## AgCu2Sn [R-3m], under 4.5 GPa
LDA (VWN) results
computed band gap: 0.00 eV

## O6Si2Zr [C222], uniaxially strained by +1% along [100]
optB88-vdW results
electron effective mass m*: 0.61 m_0

## B2I8Mg [P-3m1]
PBEsol+D3 results
electron effective mass m*: 0.38 m_0

## HfNiPd [Pnma], under 10 GPa
GGA-PBE results
volume per atom: 15.0 Å3/atom

## Hg7SSeTe5 [Cm]
Stillinger-Weber (force field) results
volume per atom: 31.5 Å3/atom

## I3Si [C2/m]
r2SCAN+D3(BJ) results
remark: without LO-TO splitting
highest phonon wavenumber at q = 0 (without LO–TO splitting): 500 cm-1

## 4H-ZnS [P63mc]
GGA-PBEsol results
computed band gap: 2.12 eV
measured: band gap 3.85 eV (4H)

## ZrCu [Pm-3m], -0.75% biaxial strain in the (001) plane
TPSS results
average DOS within approximately ±0.2 eV of the Fermi level: 1.364 states/eV per atom
Fermi velocity averaged over the Fermi surface: 2.995 10⁵ m/s

## SrLaCuO4 [Fmm2]
WC results
average DOS within approximately ±0.4 eV of the Fermi level: 0.258 states/eV per atom

## FeNi [Pm-3m]
LDA results
volume per atom: 10.6 Å3/atom
measured: FeNi (P4/mmm): volume 11.49 Å³/atom (diffraction)

## CSn [I-4m2]
GGA-PBEsol results
E_form: 1.24 eV/atom

## Cl2P2ScTa [R-3m]
PET-OMat-S (machine-learned potential) results
volume per atom: 18.9 Å3/atom

## CCaO3 [Pnma]
r2SCAN+D3(BJ) results
computed minimum vertical band gap: 5.449 eV

## S2Se2TaW [P3m1], (0001) plane strained biaxially by -1.5%
r2SCAN+rVV10 results
volume per atom: 19.6 Å3/atom

## ordered Ge1.5Si1.5N4 [R3], (0001) plane strained biaxially by +1%
HSE06@PBE results
computed band gap: 4.03 eV

## NaAgO [P4/mmm]
WC results
remark: without LO-TO splitting
highest phonon wavenumber at q = 0 (without LO–TO splitting): 591 cm-1

## Fe3PtNi2 [P4/mmm]
GGA-PBEsol results
computed band gap: 0.00 eV

## tetragonal perovskite O3PbTi
GGA-PBEsol results
C33: 51.28 GPa
C44: 55.56 GPa
ν_VRH: 0.261
aggregate compressional wave velocity V_P: 4.213 km s⁻¹
polycrystalline shear wave velocity: 2.394 km s⁻¹
Debye temperature (elastic): 340.3 K
measured: C33 60 GPa (single crystal, Brillouin scattering), C44 69 GPa (tetragonal), Poisson's ratio 0.2 (tetragonal perovskite), Debye temperature 337 K (polycrystal, calorimetric, specific heat)

## S8Sn3Zr [R-3m]
GGA-PBEsol results
electron effective mass m*: 0.47 m_0

## ordered Zr0.5Ti0.5Ge [Pmmn]
GGA-PBE results
E_form: -0.54 eV/atom

## MgZn2S3 [P3m1]
GGA-PBE results
computed minimum vertical band gap: 2.390 eV

## β-BeO, (001) plane strained biaxially by +2%, remaining dimensions unchanged
GGA-PBEsol results
total (electronic + ionic) dielectric constant: 7.3
measured: unstrained BeO (P63mc): static permittivity 7.35 (293 K, dielectric measurement at 2 MHz)

## ordered Nb0.75Ta0.25N [Pm-3m]
GGA-PBE results
volume per atom: 10.8 Å3/atom

## Al2TaNbO8 [Cm]
GGA-PBEsol results
volume per atom: 11.9 Å3/atom

## W3Mo2N5 [Amm2], -0.8% biaxial strain in the (100) plane
GGA-PBEsol results
largest N–ligand distance in the first coordination shell: 2.202 angstrom
out-of-plane strain normal to (100): 0.536 %

## C11b NbSi2
r²SCAN results
remark: without LO-TO splitting
highest phonon wavenumber at q = 0 (without LO–TO splitting): 333 cm-1

## ordered Al0.5In0.5Sb [R3m]
LDA results
total-energy difference E − E(ordered P-4m2): 6.076 meV per atom

## Bi2MnTe4, freestanding sheet
HSE results
computed band gap: 1.50 eV

## ordered GeS0.5Se0.5 [Pmn2_1]
PET-MAD-S 1.6 (machine-learned potential) results
remark: doubtful: it includes the strain energy of another functional's geometry
E_form: -0.21 eV/atom

## Ca2ZrSnO6 [Fm-3m]
GGA-PBEsol results
E_form: -2.74 eV/atom

## SSb4Se3Te2, freestanding sheet
PBE0@PBE results
computed minimum vertical band gap: 1.663 eV

## RbCaBr3 [Pm-3m]
WC results
computed band gap: 4.10 eV